Calculated properties

When zinc-blende TaN (F-43m) is calculated with DFT (PBE) (remark: without LO-TO splitting), the maximum zone-center phonon frequency (no LO-TO splitting) is 374 1/cm. When elpasolite Cs2LiYCl6 (Fm-3m) (at 6 GPa) is calculated with DFT (PBE) (remark: without LO-TO splitting), the maximum zone-center phonon frequency (no LO-TO splitting) is 327 1/cm. Measurements on FeO (Fm-3m) find a highest zone-centre phonon of 320 cm⁻¹ (rock salt, inelastic neutron scattering). We ran DFT (PBEsol) on wüstite (iron(II) oxide) (remark: without LO-TO splitting) and found that its maximum zone-center phonon frequency (no LO-TO splitting) is 273 1/cm. When Hg3S2Se (P3m1) is calculated with MACE-MPA-0 (machine-learned potential) (remark: without LO-TO splitting), the maximum zone-center phonon frequency (no LO-TO splitting) is 254 1/cm. When KNa2PS4 (I-42m) is calculated with DFT-LDA (remark: without LO-TO splitting), the maximum zone-center phonon frequency (no LO-TO splitting) is 535 1/cm. Experimentally, unstrained SiS2 (bulk chain structure of edge-sharing tetrahedra, Ibam) has a highest zone-centre phonon of 630 cm⁻¹ (Raman). When HP3-silicon disulfide (ε_biax = -0.75% in the (001) plane) is calculated with PET-OMat-S (machine-learned potential) (remark: without LO-TO splitting), the maximum zone-center phonon frequency (no LO-TO splitting) is 528 1/cm. We ran GFN1-xTB (tight binding) on In8P3As5 (Amm2) (remark: without LO-TO splitting) and found that its maximum zone-center phonon frequency (no LO-TO splitting) is 338 1/cm. We ran CHGNet 0.3.0 (machine-learned potential) on yttrium orthoferrite (R-3c) (remark: without LO-TO splitting) and found that its maximum zone-center phonon frequency (no LO-TO splitting) is 576 1/cm. When Ba2ZrSnO6 (Fm-3m) is calculated with DFT-LDA (remark: without LO-TO splitting), the maximum zone-center phonon frequency (no LO-TO splitting) is 786 1/cm. When InGaAlP3 (Imm2) is calculated with GFN1-xTB (tight binding) (remark: without LO-TO splitting), the maximum zone-center phonon frequency (no LO-TO splitting) is 380 1/cm. We ran rVV10 on GeGa2Te4 (R-3m) (remark: without LO-TO splitting) and found that its maximum zone-center phonon frequency (no LO-TO splitting) is 167 1/cm. We ran PET-OMat-S (machine-learned potential) on Hg2ZnTe3 (C2) (+2% (100) biaxial strain, out-of-plane dimension fixed) (remark: without LO-TO splitting) and found that its maximum zone-center phonon frequency (no LO-TO splitting) is 178 1/cm. When Ga4TeSe2S (R3m) is calculated with PET-MAD-S 1.6+D3(BJ) (machine-learned potential) (remark: without LO-TO splitting), the maximum zone-center phonon frequency (no LO-TO splitting) is 325 1/cm. When Pt2MnGa (Fm-3m) (with the lattice vectors of Co2MnGa) is calculated with DFT (PBEsol) (remark: without LO-TO splitting), the maximum zone-center phonon frequency (no LO-TO splitting) is 338 1/cm. When RuNiPt2 (P4/mmm) is calculated with PET-OMat-S (machine-learned potential) (remark: without LO-TO splitting), the maximum zone-center phonon frequency (no LO-TO splitting) is 195 1/cm. When lithium cesium sulfate (P6_3) is calculated with DFT (PBE) (remark: without LO-TO splitting), the maximum zone-center phonon frequency (no LO-TO splitting) is 1109 1/cm. When InAlSb2 (P3m1) (uniaxially strained by -1% along [11-20]) is calculated with r2SCAN meta-GGA (remark: without LO-TO splitting), the maximum zone-center phonon frequency (no LO-TO splitting) is 310 1/cm. We ran DFT (PBEsol) on ThDy (Pm-3m) (remark: not the ground state; without LO-TO splitting) and found that its maximum zone-center phonon frequency (no LO-TO splitting) is 103 1/cm. When LiCl (Fm-3m) is measured, the highest zone-centre phonon is 201 cm⁻¹ (film, far-infrared transmission). We ran r2SCAN meta-GGA on rock salt lithium chloride (remark: without LO-TO splitting) and found that its maximum zone-center phonon frequency (no LO-TO splitting) is 193 1/cm. When Y3AlO6 (R3) is calculated with SevenNet-0 (machine-learned potential) (remark: without LO-TO splitting), the maximum zone-center phonon frequency (no LO-TO splitting) is 616 1/cm. When InAlN2 (P3m1) is calculated with PET-OMAD-S (machine-learned potential) (remark: without LO-TO splitting), the maximum zone-center phonon frequency (no LO-TO splitting) is 702 1/cm. When SnSiO3 (Pm-3m) is calculated with revPBE (remark: without LO-TO splitting), the maximum zone-center phonon frequency (no LO-TO splitting) is 549 1/cm. When AlBNAs (Pmm2) is calculated with PET-OMat-S (machine-learned potential) (remark: without LO-TO splitting), the maximum zone-center phonon frequency (no LO-TO splitting) is 899 1/cm. We ran DFT (PBEsol) on CuAu-ordered GaAlAs2 (P-4m2) (remark: without LO-TO splitting) and found that its maximum zone-center phonon frequency (no LO-TO splitting) is 367 1/cm. We ran r2SCAN meta-GGA on MnPd2Ge (Fm-3m) (with the lattice vectors of MnCo2Ge) (remark: without LO-TO splitting) and found that its maximum zone-center phonon frequency (no LO-TO splitting) is 328 1/cm. When Ag2HgSi (F-43m) is calculated with PET-MAD-S 1.6 (machine-learned potential) (remark: without LO-TO splitting), the maximum zone-center phonon frequency (no LO-TO splitting) is 103 1/cm. We ran PET-MAD-S 1.6 (machine-learned potential) on ZnPb (P-6m2) (with the lattice vectors of CdPb) (remark: without LO-TO splitting) and found that its maximum zone-center phonon frequency (no LO-TO splitting) is 69 1/cm. As measured, Si0.5Ge0.5 (diamond-type random alloy, Fd-3m) has a highest zone-centre phonon of 490 cm⁻¹ (film, 300 K, Raman scattering). When SiGe (P-3m1) is calculated with Tersoff (force field) (remark: without LO-TO splitting), the maximum zone-center phonon frequency (no LO-TO splitting) is 503 1/cm. We ran SevenNet-0 (machine-learned potential) on KLiTa2O6 (R3m) (remark: without LO-TO splitting) and found that its maximum zone-center phonon frequency (no LO-TO splitting) is 909 1/cm. Experimentally, unstrained GaAs (F-43m) has a highest zone-centre phonon of 268.2 cm⁻¹ (far-infrared ellipsometry). When cubic gallium arsenide (under uniaxial strain of +1.6% in the [110] direction, other dimensions fixed) is calculated with DFT-LDA (remark: without LO-TO splitting), the maximum zone-center phonon frequency (no LO-TO splitting) is 269 1/cm. We ran DFT (PBEsol) on RuNiAl4 (R-3m) (remark: without LO-TO splitting) and found that its maximum zone-center phonon frequency (no LO-TO splitting) is 320 1/cm. We ran MACE-MPA-0 (machine-learned potential) on ZrSiN2 (P4/mmm) (remark: without LO-TO splitting) and found that its maximum zone-center phonon frequency (no LO-TO splitting) is 516 1/cm.